With r2SCAN meta-GGA, we obtain for In2YLaO6 [P3m1, trigonal] (pressurized to 3 GPa) a cell volume per atom of 13.3 Å³/atom. With SevenNet-l3i5 (machine-learned potential), we obtain for SrCaTi2O6 [P4/mmm] a cell volume per atom of 12.0 Å³/atom. Calculations on GaAlPSb [P3m1] with DFT (PBE) yield a cell volume per atom of 25.1 Å³/atom. With DFT (PBE), we obtain for ReBaO3 [P6_3/mmc, hexagonal] a cell volume per atom of 15.6 Å³/atom. With DFT (PBE), we obtain for Cd2HgS2Se [P3m1, trigonal] a cell volume per atom of 27.7 Å³/atom. Calculations on TiHfSr2O6 [Amm2, orthorhombic] with DFT-LDA yield a cell volume per atom of 12.6 Å³/atom. Calculations on SnTa3Te6 [P6_3/mcm, hexagonal] with MACE-MPA-0 (machine-learned potential) yield a cell volume per atom of 29.6 Å³/atom. With MACE-MPA-0 (machine-learned potential), we obtain for PdSb2 [Pa-3] a cell volume per atom of 23.6 Å³/atom. Measurements on it find a volume of 22.51 Å³/atom (diffraction). With PET-OMat-S (machine-learned potential), we obtain for HfS2 [Fm-3m] a cell volume per atom of 20.2 Å³/atom. With rev-vdW-DF2, we obtain for SnGeSe2 [Cmc2_1, orthorhombic] a cell volume per atom of 25.7 Å³/atom. With DFT (PBEsol), we obtain for Ni2GeSi [Pmm2, orthorhombic] (-1.5% axial strain in the [100] direction) a cell volume per atom of 12.0 Å³/atom. Calculations on ZrTiN2 [P3m1] (+1% biaxial strain in the (0001) plane) with DFT-LDA yield a cell volume per atom of 10.5 Å³/atom. With DFT (PBE), we obtain for SnGeSi6 [P3m1, trigonal] a cell volume per atom of 22.5 Å³/atom. Calculations on Sn5Ba [P6/mmm, hexagonal] with DFT (PBE) yield a cell volume per atom of 30.8 Å³/atom. With DFT (PBE), we obtain for PbZrO3 (lead zirconate) [Amm2, orthorhombic] (biaxial ε∥ = -2.4%, (001) plane) a cell volume per atom of 14.6 Å³/atom. In the lab, unstrained PbZrO3 (Amm2) shows a volume of 14.36 Å³/atom (diffraction). Calculations on Co3PdSi4 [R3] (+1.5% uniaxial strain along [0001]) with GFN1-xTB (tight binding) yield a cell volume per atom of 12.3 Å³/atom. With MACE-MPA-0 (machine-learned potential), we obtain for monoclinic zirconia (biaxial ε∥ = +1.5%, (001) plane) a cell volume per atom of 12.5 Å³/atom. Experimentally, unstrained ZrO2 (P21/c) has a volume of 11.88 Å³/atom (diffraction). With r2SCAN+D3(BJ), we obtain for GaAs (gallium arsenide) a cell volume per atom of 22.6 Å³/atom. Experimentally, it has a volume of 22.59 Å³/atom (diffraction). Calculations on In2Sc3N5 [R-3m, rhombohedral] (biaxial ε∥ = -1.6%, (0001) plane) with CHGNet 0.3.0 (machine-learned potential) yield a cell volume per atom of 11.9 Å³/atom. Calculations on hexagonal dinickel silicide (pressurized to 10 GPa) with MACE-MPA-0 (machine-learned potential) yield a cell volume per atom of 10.5 Å³/atom. Experimentally, Ni2Si (P63/mmc) at ambient pressure has a volume of 10.22 Å³/atom (diffraction). With DFT (PBEsol), we obtain for CeB3C3 [R3m, rhombohedral] a cell volume per atom of 9.4 Å³/atom. Calculations on tetragonal lead titanate (+3.6% axial strain in the [001] direction) with SevenNet-l3i5 (machine-learned potential) yield a cell volume per atom of 14.5 Å³/atom. Experiment gives unstrained PbTiO3 (P4mm) a volume of 12.63 Å³/atom (diffraction). With CHGNet 0.3.0 (machine-learned potential), we obtain for BaZnF4 (barium zinc fluoride) [Cmc2_1, orthorhombic] (-0.5% axial strain in the [100] direction) a cell volume per atom of 15.8 Å³/atom. In experiments on unstrained BaZnF4 (Cmc21), the volume is 14.87 Å³/atom (200 K, diffraction). With MACE-MPA-0 (machine-learned potential), we obtain for alpha-manganese(II,III) oxide (-2.25% axial strain in the [001] direction) (remark: not the ground state) a cell volume per atom of 11.9 Å³/atom. In the lab, unstrained Mn3O4 (I41/amd) shows a volume of 11.21 Å³/atom (diffraction). Calculations on RuSr2O2S2 [Imm2, orthorhombic] with DFT (PBE) yield a cell volume per atom of 18.5 Å³/atom. Calculations on willemite-II silicon nitride [I-43d, cubic] (biaxial ε∥ = -2.4%, (111) plane) with GFN1-xTB (tight binding) yield a cell volume per atom of 10.1 Å³/atom. In the lab, unstrained Si3N4 (P63/m) shows a volume of 10.40 Å³/atom (295 K, diffraction). With DFT (PBEsol), we obtain for anatase titanium dioxide a cell volume per atom of 11.3 Å³/atom. Experimentally, TiO2 (I41/amd) has a volume of 11.37 Å³/atom (298 K, diffraction). With DFT (PBEsol), we obtain for Bi4K2S7 [C2/c, monoclinic] a cell volume per atom of 28.2 Å³/atom. With PW91, we obtain for SnGaScMgN4 [Pm, monoclinic] (biaxial ε∥ = +1.2%, (100) plane) a cell volume per atom of 14.1 Å³/atom. Calculations on CaMnS2 [R3m] with SevenNet-0 (machine-learned potential) (remark: not the ground state) yield a cell volume per atom of 26.6 Å³/atom. Calculations on Nb3Ta2N5 [C2/m, monoclinic] with r2SCAN meta-GGA yield a cell volume per atom of 10.8 Å³/atom. Calculations on fcc tin with DFT (PBE) yield a cell volume per atom of 28.4 Å³/atom. In the lab, Sn (I41/amd) shows a volume of 27.06 Å³/atom (298 K, diffraction).